First-principles data

With HSE06, we obtain for Cs2TlAgCl6 [Fm-3m] a calculated minimum direct energy gap of 0.66 eV and a calculated band gap including spin-orbit coupling of 0.66 eV. Experimentally, it has a band gap of 1.96 eV (double perovskite, direct, parity-forbidden transition).

Calculations on W2HgSe2S2 [P-3m1] with HSE06 yield a calculated bandgap of 0.36 eV.

Calculations on Cu3Au-type SnPt3 with r²SCAN yield a formation energy of -0.39 eV atom⁻¹. In experiments on it, the formation enthalpy is -200 kJ/mol (give or take 0.022, at 298 K, by direct calorimetry).

With r²SCAN, we obtain for PbLi2GeS4 [I-42m] a ρ_calc of 4.18 g/cm^3, an energy above the lowest-energy combination of other phases of -14 meV/atom and a cohesive energy of 3.66 eV atom⁻¹. In experiments on it, the density is 4.244 g/cm³ (tetragonal, 173 K, calculated from X-ray cell).

With r²SCAN, we obtain for OsTi2(103) [I4/mmm] a vacuum work function of 4.62 eV.

Calculations on MnVP [P-62m] with r²SCAN+rVV10 yield a formation energy of -0.77 eV atom⁻¹.

With r²SCAN, we obtain for ScAl2BO6 [Pnma] a volume per atom of 9.1 Å3/atom.

Calculations on CdTb2S4(010) [Pnma] with r²SCAN (remark: 4f levels left out) yield a VBM depth below vacuum of 6.21 eV.